Simulation summary

| Compound | Space group | System | measured | Theory | Remark | Highest phonon wavenumber at q = 0 (without LO–TO splitting) [cm^-1] |
|---|---|---|---|---|---|---|
| YAu2Si2 | I4/mmm, #139 | +4.5% shear deformation between [110] and [001] | - | PET-MAD-S 1.6 (machine-learned potential) | without LO-TO splitting | 493 |
| ThCr2Si2-type BaRu2As2 | I4/mmm | - | - | PET-OMAD-S (machine-learned potential) | without LO-TO splitting | 277 |
| LaCoNiP2 | I-4m2, #119 | - | - | r2SCAN | without LO-TO splitting | 358 |
| ilmenite-type magnesium metagermanate | - | under biaxial strain of +3% in the (10-10) plane | unstrained MgGeO3 (R-3): highest zone-centre phonon = 722 cm⁻¹ (powder, Raman and infrared spectroscopy) | rigid-ion Morse (force field) | without LO-TO splitting | 831 |
| Co2AlGe2 | P-3m1, #164 | - | - | HSE06 | without LO-TO splitting | 358 |
| Hf2SnSe6 | P-3m1 | +1.5% biaxial strain in the (0001) plane | - | PET-MAD-S 1.6+D3(BJ) (machine-learned potential) | without LO-TO splitting | 260 |
| Hg3S2Se | R3m, #160 | - | - | PBEsol | without LO-TO splitting | 269 |
| ordered Sn2.5Ge0.5Si2C | Cm, #8 | - | - | PET-MAD-S 1.6 (machine-learned potential) | without LO-TO splitting | 787 |
| ordered Mg0.25Cd0.75O | P-43m, #215 | - | - | HSE12 | without LO-TO splitting | 511 |
| zinc-blende ZnS | F-43m, #216 | +4.5% shear deformation between [110] and [001] | unstrained ZnS (F-43m): highest zone-centre phonon = 278 cm⁻¹ (at 16 K, by Raman scattering) | r²SCAN+D3(BJ)-ATM | without LO-TO splitting | 282 |
| tin ditelluride (SnTe2) | R-3m, #166 | cell parameters taken from TiTe2 | - | r²SCAN+D3(BJ) | without LO-TO splitting | 157 |
| In2ScAlAs4 | R3m | on the lattice of In2GaAlAs4 | - | PBEsol | without LO-TO splitting | 369 |
| RuRhCdSn | F-43m, #216 | cell parameters taken from RuRhZnSn | - | HSE06 | without LO-TO splitting | 237 |
| V3As | Pm-3n, #223 | cell parameters taken from V3P | - | PBEsol | without LO-TO splitting | 356 |
| ScSbSe | P4/nmm, #129 | ε_[001] = +4.5%, uniaxial | - | MACE-MPA-0 (machine-learned potential) | without LO-TO splitting | 196 |
| C49 HfSi2 | Cmcm | at 8 GPa | - | PBEsol | without LO-TO splitting | 473 |